First-principles data

We ran DFT (PBE) on ZrTaCo₆Al₄ (No. 25) and found that its average volume per atom is 13.0 Å^3/atom. When ScAsO₄ (scandium arsenate) (No. 82) is calculated with DFT (PBE) (remark: doubtful), the electron band mass is 1.15 mₑ. We ran DFT (PBEsol) on BaAg2Pb (R-3m) (-2% uniaxial strain along [0001]) and found that its mean transverse strain ε_trans is 0.320 %. We ran DFT (LDA) on WTaNbC₃ (No. 156) and found that its ρ is 12.89 g/cm³, its average nearest-neighbor distance is 2.186 Å, its lattice parameter a is 3.109 Å, its c is 7.599 Å and its average distance from the W site to its 6 nearest neighbors is 2.173 Å. We ran PET-OMat-S+D3(BJ) (machine-learned potential) on Cd₄Se₃Te (No. 156) (+3% uniaxial strain along [0001]) and found that its average volume per atom is 30.5 Å^3/atom. In the lab, unstrained HfO2 (P21/c) shows a volume of 11.53 Å³/atom (diffraction). When monoclinic HfO2 (P21/c) (-2% biaxial strain in the (001) plane) is calculated with PET-OMat-S (machine-learned potential), the average volume per atom is 11.4 Å^3/atom. We ran DFT (PBE) on GeSiO4 (Cmmm) and found that its electron band mass is 0.32 mₑ. When InGaAlN₃ (No. 8) is calculated with RPBE, the calculated lowest direct bandgap is 1.399 eV. We ran revTPSS on Nb2C (Pnma) and found that its density of electronic states g(E) within roughly 0.4 eV on either side of the Fermi level is 0.426 states/eV per atom. When VWCAs (R3m) is calculated with PW91, the density of electronic states g(E) within roughly 0.2 eV on either side of the Fermi level is 0.599 states/eV per atom and the average band velocity magnitude at EF is 3.093 10⁵ m/s. When Cd4Te3Se (P-43m) (+1.5% biaxial strain in the (111) plane) is calculated with PBE+D3(BJ), the E(ε) − E(0) is 2.988 meV per atom and the average in-plane normal stress (+ tensile, − compressive) is 0.961 GPa. We ran DFT (PBE) on rock-salt chromium nitride (No. 225) (remark: not the ground state) and found that its net spin moment is 1.22 μB/atom. We ran DFT (r2SCAN) on SnSi4Ge5 (I-4) (+0.5% uniaxial strain along [001]) and found that its average volume per atom is 22.6 Å^3/atom. When LaAlO3 (I4/mcm) (at 9 GPa) is calculated with DFT (LDA), the H − H(Pm3̄m) is -1.43 meV per atom. When Sn7Ge3Si2 (P3m1) (-1.6% uniaxial strain along [1-100]) is calculated with DFT (PBE), the lattice parameter a is 4.368 Å, the c is 21.75 Å, the ρ is 5.048 g/cm³, the average nearest-neighbor distance is 2.627 Å, the minimum first-shell distance around Ge is 2.499 Å and the maximum distance from Ge to its first-shell neighbors is 2.700 Å. When GeF₂ (germanium difluoride) (No. 62) (+3% biaxial strain in the (010) plane) is calculated with PBE0@PBE, the calculated lowest direct bandgap is 6.326 eV.